With PBEsol, we obtain for MnFePtNi [P4mm, No. 99] an E_f of -0.1 eV per atom.
Calculations on Na4Mn4PAs3 [P4mm] with SevenNet-l3i5 (machine-learned potential) (remark: doubtful: it relaxed to a cell whose proportions differ from the given one's by over 8%) yield a lowest zone-center optical phonon frequency (negative if imaginary) of 31.23 cm⁻¹.
With r2SCAN, we obtain for Rb2TaNbO6 [Pmm2] (at 5 GPa) a lattice parameter a of 3.992 angstrom, a unit-cell parameter b of 5.702 angstrom, a unit cell dimension c of 5.713 angstrom, a theoretical density of 6.904 g/cm³, a mean distance to the closest neighbouring atom of 2.103 angstrom and a smallest first-neighbour distance of niobium of 1.904 angstrom.
With LDA, we obtain for GaAlBN3 [Cm, No. 8] (under 8 GPa pressure) a direction-averaged hole mass mh (harmonic mean) of 0.840 m₀.
Calculations on NiZnTe2 [R3m, No. 160] with PBEsol yield a theoretical density of 6.340 g/cm³, a mean distance to the closest neighbouring atom of 2.495 angstrom, a lattice parameter a of 4.116 angstrom, a unit cell dimension c of 20.31 angstrom and a mean bond length between the Ni site and its 4 nearest neighbours of 2.469 angstrom.
Calculations on ordered CoNiGe0.5Si1.5 [Pm, No. 6] with PET-OMat-S (machine-learned potential) yield a lowest zone-center optical phonon frequency (negative if imaginary) of 137.1 cm⁻¹.
Calculations on ordered W0.25Mo0.75S0.75Te1.25 [Cm, No. 8] (+3.6% shear, axes [010] and [001]) with r²SCAN+rVV10 yield a mean distance to the closest neighbouring atom of 2.525 angstrom, a smallest first-neighbour distance of tungsten of 2.381 angstrom and a longest W–neighbour distance in the first coordination sphere of 2.381 angstrom.
Calculations on ordered Li2Sn0.5Si0.5Sb2 [Amm2, No. 38] with PBE yield an average DOS within approximately ±0.2 eV of the Fermi level of 0.290 states/eV per atom.
With HSE06, we obtain for TaVO5 [P2_1/m, No. 11] a theoretical minimum direct energy gap of 3.211 eV.
With PBE, we obtain for triiron silicide [Pm-3n, No. 223] a mean distance to the closest neighbouring atom of 2.320 angstrom, a lattice parameter a of 4.508 angstrom and a mean bond length between the Fe site and its 14 nearest neighbours of 2.619 angstrom.
With r2SCAN, we obtain for MgS [Fm-3m] (on the lattice of MgSe) a ν (Hill average) of 0.178, a polycrystalline longitudinal elastic wave velocity vl of 6.106 km s⁻¹, a polycrystalline transverse sound velocity of 3.820 km s⁻¹ and an elastic Debye temperature θD of 458.5 K.
Calculations on Sn3S5Se [P3m1, No. 156] (uniaxial [0001] strain of -1.5%) with SevenNet-l3i5+D3(BJ) (machine-learned potential) yield an atomic volume of 23 Å^3/atom.
With PBEsol, we obtain for ordered Sn0.5Ge0.5Sb2Se4 [Cm, No. 8] (+3% (010) biaxial strain) an atomic volume of 28 Å^3/atom.
With PBE, we obtain for SrAgOF [P4/nmm, No. 129] (under 2 GPa pressure) an atomic volume of 16 Å^3/atom.
With PBE, we obtain for ordered Sn0.25Si0.25Ge0.5 [R3m, No. 160] (+2% (0001) biaxial strain) a lattice parameter a of 4.259 angstrom, a unit cell dimension c of 20.37 angstrom, a theoretical density of 4.546 g/cm³, a mean distance to the closest neighbouring atom of 2.513 angstrom, a smallest first-neighbour distance of silicon of 2.426 angstrom and a longest Si–neighbour distance in the first coordination sphere of 2.561 angstrom.
Calculations on lithium metaarsenate [R-3c, No. 167] (biaxially strained by +1.5% in the (0001) plane, cell otherwise fixed) with PBEsol yield a theoretical Eg of 2.4 eV.
Calculations on NaLaZr2O6 [Fm-3m, No. 225] with PBEsol yield a relative total energy (P4/mmm phase taken as zero) of 99.58 meV atom⁻¹.
Calculations on TiWRu2 [P4/mmm] (-1.5% biaxial strain in the (001) plane) with r2SCAN yield an average DOS within approximately ±0.2 eV of the Fermi level of 0.654 states/eV per atom, an average band velocity magnitude at EF of 5.001 10⁵ m/s and a mean in-plane stress σ∥ (positive = tensile) of -5.895 GPa.
With PBEsol, we obtain for Pd3Pb2S2 [R-3m, No. 166] (uniaxial [11-20] strain of -1%) an atomic volume of 20 Å^3/atom.
Calculations on AuCu5Sn6 [P-3m1, No. 164] with r2SCAN yield a lattice parameter a of 4.177 angstrom, a unit cell dimension c of 15.35 angstrom, a theoretical density of 8.784 g/cm³, a mean distance to the closest neighbouring atom of 2.617 angstrom, a smallest first-neighbour distance of gold of 2.689 angstrom and a longest Au–neighbour distance in the first coordination sphere of 2.825 angstrom.
With PBE, we obtain for MoWO6 [P4mm] (-2.4% biaxial strain in the (001) plane) (remark: without LO-TO splitting) an ω_max(Γ) of 1049 cm⁻¹.
Calculations on MgBr2 [R-3m] (on the lattice of MgCl2) with PET-MAD-S 1.6+D3(BJ) (machine-learned potential) yield an elastic tensor component C44 of 21.14 GPa and a ν (Hill average) of 0.299.
Calculations on Pb4SnTe5 [C2/m, No. 12] with PBEsol yield a smallest first-neighbour distance of tin of 3.158 angstrom and a longest Sn–neighbour distance in the first coordination sphere of 3.159 angstrom.
With PBE+U, we obtain for AgNiP2O7 [Cc, No. 9] an E_f of -2.0 eV per atom.
With PBEsol, we obtain for Ni2AgCuSn4 [P2/m, No. 10] a theoretical density of 8.610 g/cm³, a mean distance to the closest neighbouring atom of 2.575 angstrom, a lattice parameter a of 5.206 angstrom, a unit-cell parameter b of 4.020 angstrom, a unit cell dimension c of 7.037 angstrom and a cell angle beta (conventional cell) of 90.20 degrees.
Calculations on NbMoS2Se2 [P3m1] with PBE+D3(BJ) yield an atomic volume of 19 Å^3/atom.
With PBEsol, we obtain for AlSi2O6 [C222, No. 21] (biaxially strained by -3% in the (001) plane, cell otherwise fixed) a theoretical Eg of 0.0 eV.
Calculations on RhCuAl2 [P4/mmm, No. 123] with PET-OMat-S (machine-learned potential) yield a bulk elastic modulus of 147 GPa.
Calculations on Pt2Ge [Pnma, No. 62] with LDA yield an E_f of -0.3 eV per atom.
Calculations on PtPdGeSi [P2_1/m, No. 11] with PET-OMat-S (machine-learned potential) yield an E_f of -0.5 eV per atom.
Calculations on Hf3TaFe8 [P3m1, No. 156] with PBE yield an average DOS within approximately ±0.4 eV of the Fermi level of 0.988 states/eV per atom, a degree of spin polarisation around EF of -9.83 % and a largest local spin magnetic moment μ_spin of 1.751 Bohr magnetons. Experimentally, Hf3TaFe8 (P63/mmc) has an ordered moment of 1.02 μB (for Fe, 2 K, neutron powder diffraction).
With LDA, we obtain for Cr4C3N [Pm-3m, No. 221] (remark: not the ground state) a net spin moment of 0.4 μ_B/atom.